Task: estimate the r2SCAN+U+rVV10 result for CdFe2I6Cl2 in P-3.
Answer: net magnetization 0.00 Bohr magnetons per atom

Task: estimate the r2SCAN+rVV10 result for Ag₅AsSe₄Cl₂ in Amm2.
Answer: electron effective mass along b 0.20 m₀, electron m* (∥ a) 0.24 m₀ and effective electron mass in the c direction 0.33 m₀

Q: What does r²SCAN give for SrPd₈Zn₄ in I4/mmm?
A: The real part of the dielectric constant at a wavelength of 633 nm is -4.7 and the Im(ε) at 633 nm is 18.

Q: What does r²SCAN give for Ti₃TcRh₂ in P4/mmm?
A: The 3d-projected local density of states at the Fermi level per eV per titanium atom is 0.64, the 4d-projected local density of states at the Fermi level per eV per technetium atom is 0.13 and the 4d-projected local density of states at the Fermi level per eV per rhodium atom is 0.54.

Task: estimate the r²SCAN result for Ag₆OsF₁₂ in R-3.
Answer: CBM effective mass 38.00 m₀

Q: What does r2SCAN+rVV10 shifted to the HSE06 gap give for LiTcO₄·3H₂O in P6₃mc?
A: The zero-frequency electronic refractive index is 1.83, the ε∞ is 3.34, the optical constant n at 589 nm is 1.88, the long-wavelength birefringence is 0.034, the refractive-index anisotropy at 589 nm is 0.033 and the constringence is 24.

Q: What does r2SCAN+rVV10 give for HgVO₃ in P-1?
A: The mean Hg Bader volume is 21.9 Å^3, the mean V Bader volume is 6.9 Å^3 and the mean O Bader volume is 13.8 Å^3.

Task: estimate the r²SCAN result for Ta₄Fe₇Si₆ in Im-3m.
Answer: net magnetization 0.00 Bohr magnetons per atom

Q: What does r²SCAN give for TlIn3S5 in C2/m?
A: The CBM effective mass is 0.74 m₀.

Task: estimate the r²SCAN result for ScZnAl₂ in P4/mmm.
Answer: ε″ (interband, 3 eV) 15 and ε″ (interband, 5 eV) 13

Q: What does r²SCAN give for B2 TiCo?
A: The bulk elastic modulus is 161 GPa.
Experimentally, TiCo (Pm-3m) has a bulk modulus of 154 GPa.

Q: What does r2SCAN+rVV10 give for ordered BaSe₀.₂₅S₀.₇₅ in P2/m?
A: The elastic constant C11 is 64.7 GPa, the elastic constant C12 is 32.8 GPa, the elastic constant C13 is 24.1 GPa, the elastic constant C22 is 65.0 GPa, the elastic constant C23 is 24.1 GPa and the elastic constant C33 is 101 GPa.